With PET-MAD-S 1.6+D3(BJ) (machine-learned potential), we obtain for Zr3HfO8 (space group P-4m2, tetragonal) a volume of 11 Å³ per atom. Calculations on Cd3SeTe2 (space group Cm, monoclinic) with DFT (PBEsol) yield a volume of 32 Å³ per atom. With PET-OMat-S (machine-learned potential), we obtain for FeAl (iron monoaluminide) (space group Pm-3m, cubic) (+0.8% (001) biaxial strain) a volume of 12 Å³ per atom. Measurements on unstrained FeAl (Pm-3m) find a volume of 12.32 Å³/atom (diffraction). With optB88-vdW, we obtain for AlAuTe2 (space group P3m1, trigonal) (-2.4% (0001) biaxial strain) a volume of 32 Å³ per atom. Calculations on Si7C (space group P-43m, cubic) (-1.6% (111) biaxial strain) with GFN1-xTB (tight binding) yield a volume of 18 Å³ per atom. Calculations on In3AlAs4 (space group R3m) with WC yield a volume of 27 Å³ per atom. Calculations on InAu2 (space group Amm2, orthorhombic) (+1.5% (001) biaxial strain) with PET-MAD-S 1.6 (machine-learned potential) yield a volume of 20 Å³ per atom. With DFT (PBEsol), we obtain for Lu2Si2O7 (lutetium pyrosilicate) (space group Fd-3m, cubic) (uniaxial strain ∥ [110]: -1%) a volume of 10 Å³ per atom. Experiment gives unstrained Lu2Si2O7 (C2/m) a volume of 12.51 Å³/atom (293 K, diffraction). Calculations on TlPbI3 (thallium lead iodide) (space group Pm-3m, cubic) with revPBE yield a volume of 54 Å³ per atom. Experiment gives TlPbI3 (Cmcm) a volume of 40.81 Å³/atom (diffraction). Calculations on AuLiTe (space group Cmcm, orthorhombic) with DFT (PBEsol) yield a volume of 23 Å³ per atom. With AM05, we obtain for B2 AuCd (space group Pm-3m, cubic) a volume of 18 Å³ per atom. Experimentally, it has a volume of 18.30 Å³/atom (diffraction). With DFT (PBEsol), we obtain for InNiCo2 (space group I4/mmm, tetragonal) a volume of 13 Å³ per atom. Calculations on TiZrN2 (space group P4/mmm, tetragonal) with DFT (PBE) yield a volume of 11 Å³ per atom. With PET-OMAD-S (machine-learned potential), we obtain for In4TeSe2S (space group Fmm2, orthorhombic) a volume of 27 Å³ per atom. Calculations on Ni3Pd (space group P-6m2) with EAM (force field) yield a volume of 12 Å³ per atom. With DFT (PBEsol), we obtain for TlSbI4 (space group Cmmm) a volume of 44 Å³ per atom. With DFT (PBE), we obtain for RuNi5Cu2Al8 (space group Cmmm) a volume of 13 Å³ per atom. With DFT (PBEsol), we obtain for MoW3Si8 (space group P2/m, monoclinic) (uniaxial strain ∥ [001]: +1.6%) a volume of 14 Å³ per atom. With PET-MAD-S 1.6 (machine-learned potential), we obtain for galena (lead sulphide) (space group Fm-3m, cubic) (initial space group R3m) a volume of 27 Å³ per atom. In the lab, PbS (Fm-3m) shows a volume of 25.98 Å³/atom (200 K, diffraction). Calculations on fluorite calcium fluoride (-1% (111) biaxial strain) with AM05 yield a volume of 13 Å³ per atom. In the lab, unstrained CaF2 (Fm-3m) shows a volume of 13.59 Å³/atom (diffraction). Calculations on tetragonal lead titanium oxide (-2.4% (110) biaxial strain) with PET-MAD-S 1.6 (machine-learned potential) (remark: doubtful: it relaxed to a cell whose proportions differ from the given one's by over 8%) yield a volume of 13 Å³ per atom. Experiment gives unstrained PbTiO3 (P4mm) a volume of 12.62 Å³/atom (298 K, diffraction). Calculations on Al2Sc3N5 (space group R-3m, rhombohedral) (-1.5% (0001) biaxial strain) with PET-OMat-S (machine-learned potential) yield a volume of 10 Å³ per atom. Calculations on MnAuCs2Cl6 (space group P-3m1, trigonal) (pressurized to 2 GPa) with PET-OMat-S (machine-learned potential) yield a volume of 27 Å³ per atom. Calculations on WPbBa2O6 (space group I4/m, tetragonal) with DFT (PBEsol) yield a volume of 16 Å³ per atom. Calculations on shandite-type Ni3Sn2S2 (space group R-3m) with SevenNet-l3i5 (machine-learned potential) yield a volume of 17 Å³ per atom. Measurements on Ni3Sn2S2 (R-3m) find a volume of 16.25 Å³/atom (diffraction). Calculations on TiSiN2O (space group Cc, monoclinic) with vdW-DF-C09 yield a volume of 14 Å³ per atom. With DFT (PBEsol), we obtain for CsGeI2Br (space group P4/mmm) a volume of 38 Å³ per atom. With DFT (PBEsol), we obtain for Zn2SeTe (space group R3m, rhombohedral) (+2.4% (0001) biaxial strain) a volume of 26 Å³ per atom. With SevenNet-0 (machine-learned potential), we obtain for WS3 (tungsten trisulphide) (space group Pm-3m, cubic) a volume of 25 Å³ per atom. Calculations on ZnCTe2 (space group R3m, rhombohedral) with DFT-LDA yield a volume of 21 Å³ per atom. Calculations on Sc2O2Te (space group I4/mmm, tetragonal) with DFT (PBEsol) yield a volume of 16 Å³ per atom. With DFT (PBE), we obtain for Ni9Fe4Dy3B2 (space group P6/mmm, hexagonal) a volume of 13 Å³ per atom.